First-principles data

Crystal & Space group & Case & Theory & Remark & Result & experimental value \\
\hline
(100)-oriented AuPdPtTi surface & No. 119 & 7.9-Å-thick slab & DFT-LDA & - & workfunction 5.05 eV & - \\
MoW3Ta3 & No. 160 & Re on the Mo site, 1 of 4 replaced & HSEsol & - & density of states within about 0.4 eV of the Fermi energy 0.475 states/eV per atom & - \\
Au4As4SeS3 & P1 & - & HSE06+D3 & - & atomic volume 22.3 Å^3/atom & - \\
α-GeSe & No. 62 & - & rVV10 & - & cell parameter a 11.27 Å; lattice parameter b 3.937 Å; lattice parameter c 4.526 Å & a = 10.84 Å (orthorhombic layered alpha phase, powder, Pnma setting, X-ray diffraction reference card, on the paper's own axes) \\
Cu3Pd3Cr & - & (0001) film, ≈11-Å-thick layer with the outermost Cr substituted by Mn, indices in the ordered crystal's lattice basis & HSE & doubtful: the cells may be in different spin or electronic states, so their differences needn't come from the stated change & total magnetic moment per atom 0.66 μ_B/atom & - \\
Mo10Si5P & No. 5 & neutral missing Mo atom (6-fold site), 32-atom simulation cell & OFR2 & - & density of states within about 0.4 eV of the Fermi energy 0.638 states/eV per atom & - \\
NiCoTiZrGe2 & No. 6 & - & HISS & - & computed energy gap 0.00 eV & - \\
Pd2Sc2Ge3 & No. 11 & neutral H interstitial, 28-atom simulation cell & DFT-LDA & - & density of states within about 0.4 eV of the Fermi energy 0.442 states/eV per atom & - \\